With DFT (r2SCAN), we obtain for a (10-11)-oriented surface of EuCuP (P6_3/mmc) (a half-occupied layer of Eu termination above Cu) an isotropic surface stress f (tensile positive) of -0.1 N/m. With r2SCAN with HSE06 band edges, we obtain for an O vacancy (V_O) in SrGaTaO5 (C2/c) (8f (0.2, 0.44, 0.91)) (remark: further charges may be stable) a trap level E_t − E_v (0/2+) of 3.30 eV and a trap depth E_c − E_t (0/2+) of 1.92 eV. Calculations on a (001)-oriented surface of beta-LiVO(PO4) (a half-occupied layer of O termination above V, O, P, Li2O4, P, O, V and 4 O) with r2SCAN+U yield an isotropic surface stress f (tensile positive) of 0.9 N/m. With DFT (r2SCAN), we obtain for a neutral Zn vacancy in ZnInAlO4 (Cmcm) (Zn-rich) an unrelaxed formation energy E_f of 6.61 eV and a change in total magnetic moment of 2 μ_B. Calculations on a (010)-oriented surface of Ca2ZrS4 (Pbam) (S termination above Ca, from the bulk band edges) with hybrid DFT (HSE06) yield an EA of 3.2 eV. With r2SCAN+rVV10 with HSE06 band edges, we obtain for an In vacancy (V_In) in AgIn5Se8 (P-42m) (Wyckoff site 1b, x = 0.5, y = 0.5, z = 0.5) (remark: further charges may be stable) a zero-phonon energy for electron capture at a centre of charge -2 of 0.31 eV, a lattice relaxation energy for electron capture by the -2 charge state of 0.60 eV, an average phonon energy for electron capture in charge state -2 of 16 meV, a lower limit of the Huang-Rhys parameter for electron capture at q = -2 of 36.8 and a configuration-coordinate crossing-point barrier for electron capture by the -2 charge state of 0.03 eV. Calculations on a random solid solution of Al1.25Sc0.75O3 (R-3c) with DFT (r2SCAN) yield an average Al–O bond length of 1.95 angstrom and an average Sc–O bond length of 2.09 angstrom. Calculations on As on Se's site in rock-salt SrSe (Fm-3m) with r2SCAN+rVV10 with HSE06 band edges yield an unpaired-spin count for q = +1 of 2, an unpaired-spin count for q = 0 of 1 and an unpaired-spin count for q = -1 of 0.00. With r2SCAN+rVV10 with HSE06 band edges, we obtain for N incorporated on the S sublattice (N_S) in PtS2 (R-3m) a ZPL energy for hole capture by the -1 charge state of 1.38 eV, a reorganisation energy λ for hole capture by a centre of charge -1 of 0.25 eV, an average phonon energy for hole capture in charge state -1 of 50 meV, a Huang–Rhys factor (lower bound) for hole capture in the -1 charge state of 5.0, a classical hole capture barrier from the configuration coordinate diagram (initial charge -1) of 1.28 eV and a PL peak position for radiative hole capture by the -1 charge state of 1.13 eV. Calculations on F incorporated on the Se sublattice (F_Se) in La3CuGeSe7 (P6_3) (6c (0.1, 0.58, 0.26)) with r2SCAN+rVV10 with HSE06 band edges yield a trap level E_t − E_v (1-/1+) of 1.07 eV and a trap depth E_c − E_t (1-/1+) of 1.08 eV. With hybrid DFT (HSE06), we obtain for the (011) surface of Cs2Mn3Te4 (Ibam) (ending in Mn over Te, from the bulk band edges) an EA of 3.0 eV. Calculations on a Th vacancy (V_Th) in Th2S5 (Pbcn) (growth conditions giving the lowest defect formation energy) with r2SCAN with HSE06 band edges (remark: further charges may be stable) yield a formation energy E_f of the defect with charge -2 for a Fermi level at the top of the valence band of 4.25 eV and a formation energy E_f of the defect with charge -4 for a Fermi level at the top of the valence band of 5.97 eV. With DFT (r2SCAN), we obtain for monoclinic BaBiO3 (C2/m) a volume of 17 Å³/atom. In experiments on it, the volume is 16.42 Å³/atom (diffraction). With DFT (r2SCAN), we obtain for a (110)-oriented surface of CaCr2Al20 (Fd-3m) (a half-occupied layer of CrAl termination above 2 Al) a surface energy γ of 1.2 J m-2. With r2SCAN with HSE06 band edges, we obtain for an Al vacancy (V_Al) in GaAl3O6 (R-3) (6c (0, 0, 0.43)) an unpaired-spin count for q = -2 of 1 and an unpaired-spin count for q = -3 of 0.00. With r2SCAN+rVV10 with HSE06 band edges, we obtain for Zr incorporated on the Er sublattice (Zr_Er) in elpasolite Cs2NaErCl6 (remark: 4f levels left out) a trap level E_t − E_v (0/1+) of 4.13 eV, a trap depth E_c − E_t (0/1+) of 2.58 eV, a trap level E_t − E_v (1-/0) of 5.60 eV and a trap depth E_c − E_t (1-/0) of 1.12 eV.